DFT results

[BLYP] BCo (Pnma), +3% (010) biaxial strain, out-of-plane dimension fixed: DOS within ~0.2 eV of E_F = 0.458 states/eV per atom, strain energy E_s = 24.39 meV per atom, mean in-plane stress (negative in compression) = 15.10 GPa
[LDA] SrAs2 (P21/m): DOS within ~0.2 eV of E_F = 0.147 states/eV per atom
[HSE06] CrB-type AlHf: DOS within ~0.2 eV of E_F = 0.435 states/eV per atom, average v_F = 6.202 10⁵ m/s
[TM] TaZrWMo (F-43m): DOS within ~0.2 eV of E_F = 1.170 states/eV per atom, average v_F = 5.359 10⁵ m/s
[PBEsol] Ru5W (P-62m): DOS within ~0.2 eV of E_F = 0.755 states/eV per atom, VRH shear modulus G = 204.2 GPa, E_VRH = 511.1 GPa, elastic modulus C11 = 602.5 GPa, elastic modulus C12 = 215.0 GPa, elastic modulus C13 = 191.2 GPa
[rSCAN] CaP4Pd2 (I4/mmm), lattice parameters set to BaPd2P4 values: DOS within ~0.2 eV of E_F = 0.252 states/eV per atom
[optB88-vdW] Ca2PSiSn2 (P4mm), lattice parameters set to Ca2Sn2AsP values: DOS within ~0.2 eV of E_F = 0.418 states/eV per atom
[rev-vdW-DF2] MoIr (Cmmm): DOS within ~0.2 eV of E_F = 0.859 states/eV per atom, average v_F = 3.800 10⁵ m/s
[rev-vdW-DF2] Ag2AsAuSe4 (I-4): DOS within ~0.2 eV of E_F = 0.142 states/eV per atom
[LDA] Fe3Ni2Pt (Cmmm): DOS within ~0.2 eV of E_F = 0.777 states/eV per atom, spin polarization around the Fermi energy = -19.29 %, highest spin magnetic moment among all atomic sites = 2.549 μ_B
[r²SCAN+D3(BJ)] Se2Ta (R-3m), uniaxial [11-20] strain of -1.5%: DOS within ~0.2 eV of E_F = 0.516 states/eV per atom, average v_F = 5.184 10⁵ m/s, strain energy E_s = 2.138 meV per atom, uniaxial normal stress (compression negative) = -2.101 GPa
[r²SCAN] L12 Fe3Ge, uniaxial [111] strain of -3%: DOS within ~0.2 eV of E_F = 0.402 states/eV per atom, average v_F = 5.127 10⁵ m/s, spin polarization around the Fermi energy = 9.66 %, highest spin magnetic moment among all atomic sites = 2.719 μ_B, strain energy E_s = 10.36 meV per atom, uniaxial normal stress (compression negative) = -8.882 GPa; vs measured: unstrained Fe3Ge (Pm-3m): ordered moment 2.2 μB (for Fe, magnetization and Mossbauer spectroscopy)
[MS2] Al2CaPt (R3m), lattice parameters set to BaPtAl2 values: DOS within ~0.2 eV of E_F = 0.492 states/eV per atom, average v_F = 6.435 10⁵ m/s
[PBEsol] MoZnSb (I4mm): DOS within ~0.2 eV of E_F = 0.823 states/eV per atom, average v_F = 2.581 10⁵ m/s, VRH shear modulus G = 86.21 GPa, E_VRH = 216.8 GPa, elastic modulus C11 = 211.1 GPa, elastic modulus C12 = 137.1 GPa
[LDA] GaMg2Si (Amm2): DOS within ~0.2 eV of E_F = 0.224 states/eV per atom, average v_F = 8.204 10⁵ m/s
[OFR2] AlInScY (F-43m): DOS within ~0.2 eV of E_F = 0.472 states/eV per atom, average v_F = 3.411 10⁵ m/s